Simulation summary

AgAu2Sn (F-43m) | RPBE | volume 20.5 Å³ per atom
Fe4Ir2PtNi (C2/m) | PBE | ΔE_f -0.08 eV/atom
MgZnO2 (C2/m), -1.2% uniaxial strain along [100] | HSE06@PBE | computed E_g^dir 4.381 eV [experimental value: MgZnO2 (alloy, P63mc): band gap 4.5 eV (film)]
AlBN2 (Pmm2), at 4.5 GPa | PBE0 (remark: doubtful: the step to a band edge, which was taken from another method's bands, may not hold here) | computed band gap E_g 4.69 eV